Q: What does PET-OMat-S (machine-learned potential) give for SrCd2Sb2 in P-3m1 (+1.5% biaxial strain in the (10-10) plane)?
A: The energy relative to the unstrained cell is 2.838 meV/atom and the mean in-plane stress, positive in tension is 0.952 GPa.

Task: estimate the rSCAN result for Heusler Ni2MnSn in Fm-3m (+1.6% biaxial strain in the (111) plane, other dimensions held).
Answer: density of states within about 0.2 eV of the Fermi level 0.518 states/eV per atom, mean Fermi velocity 5.628 10⁵ m/s, spin polarisation near the Fermi level -23.02 % and largest spin moment on one atom 3.881 μB

Q: What does HSE06@PBE give for a 2D sheet of SnSSe (in-plane strain: +6%, biaxial)?
A: The theoretical band gap is 1.83 eV.

Task: estimate the PBE result for C14 TiZn2 (remark: doubtful).
Answer: density of states within about 0.4 eV of the Fermi level 1.090 states/eV per atom

Task: estimate the HSE06 result for CoCaCr4O8 in No. 216 (remark: not the ground state).
Answer: magnetic moment 1.07 μB per atom

Task: estimate the PBE result for Sn2Al in I4/mmm.
Answer: volume 24.4 Å³ per atom

Q: What does PBE give for Ga3P2As in No. 156?
A: The transverse speed of sound in a polycrystal is 3.285 km/s and the elastic Debye temperature is 387.8 K.

Q: What does PET-MAD-S 1.6 (machine-learned potential) give for MgNi in No. 221?
A: The volume is 13.6 Å³ per atom.

Task: estimate the PET-OMat-S (machine-learned potential) result for β-Ge3N4 ((0001) biaxial strain, ε = -1%).
Answer: volume 12.5 Å³ per atom

Q: What does PBEsol give for SnWO5 in No. 6 (shear strain of +3% between the [001] and [010] directions) (remark: doubtful: the cells may differ in a second way, such as a distortion that only some of them made, so their differences needn't come from the stated change)?
A: The mean distance to the nearest neighbour is 1.886 Å.

Q: What does PBE give for LaF3 in No. 62?
A: The volume is 14.7 Å³ per atom.
As measured, LaF3 (P-3c1) has a volume of 13.74 Å³/atom (diffraction).

Q: What does GFN1-xTB (tight binding) give for TiW2NbS8 in No. 156?
A: The density of states within about 0.4 eV of the Fermi level is 0.478 states/eV per atom.

Q: What does r2SCAN give for InPS4 in I-4?
A: The lattice constant a is 5.753 Å, the lattice constant c is 9.046 Å, the density is 3.039 g/cm³, the mean distance to the nearest neighbour is 2.124 Å, the shortest distance from S to its first shell of neighbours is 2.049 Å and the longest distance from S to its first shell of neighbours is 2.049 Å.
Measurements on it find a = 5.6, c = 9.02 Å (structure determination) and a density of 3.16 g/cm³ (tetragonal).

Q: What does PBEsol give for Pt5NiGe3Si in Amm2 (+0.75% shear strain between [010] and [100])?
A: The density of states within about 0.2 eV of the Fermi level is 0.407 states/eV per atom, the energy relative to the unstrained cell is 0.168 meV/atom and the shear stress is 0.468 GPa.

Task: estimate the PBE result for CsCl-type LiAu (remark: doubtful).
Answer: mean Fermi velocity 11.11 10⁵ m/s

Task: estimate the PBE result for hexagonal WSi2 in No. 180 ((0001) biaxial strain, ε = -4.5%).
Answer: volume 12.8 Å³ per atom
In the lab, unstrained WSi2 (I4/mmm) shows a volume of 13.48 Å³/atom (diffraction).

Q: What does MACE-MPA-0 (machine-learned potential) give for ordered In0.5Ga0.5Sb in No. 8?
A: The volume is 26.5 Å³ per atom.

Task: estimate the r²SCAN+D3(BJ) result for CdSnO2 in No. 99 (at a pressure of 0.5 GPa).
Answer: lowest optical phonon at the zone centre (negative if imaginary) 115.4 cm⁻¹

Task: estimate the SevenNet-l3i5 (machine-learned potential) result for osbornite (TiN) (biaxially strained by +3.6% in the (001) plane, cell otherwise fixed).
Answer: lowest optical phonon at the zone centre (negative if imaginary) 381.0 cm⁻¹

Q: What does AM05 give for MoCu in P4/nmm (remark: doubtful: it includes the strain energy of another functional's geometry)?
A: The formation energy is 0.25 eV per atom.

Task: estimate the PBE result for 2H-YCuO2.
Answer: lowest optical phonon at the zone centre (negative if imaginary) 38.35 cm⁻¹, mean electronic relative permittivity 4.869, long-wavelength refractive index (mean over directions) 2.207 and birefringence (extraordinary less ordinary index) -0.123

Q: What does PBE give for ordered In0.5Ga0.5As0.75Sb0.25 in No. 38?
A: The volume is 28.3 Å³ per atom.

Q: What does r²SCAN+rVV10 give for VNbCN in No. 156 (biaxially strained by +3% in the (11-20) plane, cell otherwise fixed)?
A: The density of states within about 0.2 eV of the Fermi level is 0.540 states/eV per atom and the mean Fermi velocity is 3.256 10⁵ m/s.

Task: estimate the PET-OMat-S (machine-learned potential) result for MnPt6Ni5 in No. 123 ((001) biaxial strain, ε = +2%).
Answer: energy relative to the unstrained cell 7.651 meV/atom and mean in-plane stress, positive in tension 1.279 GPa